Calculated properties

r2SCAN predicts that Cu3Al (I4/mmm, no. 139) has a mean atomic volume of 12.1 A^3/atom.
r2SCAN+rVV10 gives Cd4AsI5 (P3m1) a mean atomic volume of 35.1 A^3/atom.
r2SCAN predicts that CaMg2 (Fd-3m, no. 227) has a mean atomic volume of 28.2 A^3/atom. In experiments on CaMg2 (P63/mmc), the volume is 28.62 Å³/atom (diffraction).
PBEsol predicts that Sn4WO11 (P-1) has a mean atomic volume of 12.1 A^3/atom.
r2SCAN gives La4Sn5Ge2 (P2/m, no. 10) a mean atomic volume of 28.5 A^3/atom.
r2SCAN predicts that BaLuAgTe3 (Cmcm, no. 63) has a mean atomic volume of 32.0 A^3/atom.
r2SCAN gives ScOsGe (P-62m, no. 189) a mean atomic volume of 16.1 A^3/atom.
r2SCAN predicts that KPrCdS3 (R3m) has a mean atomic volume of 27.4 A^3/atom.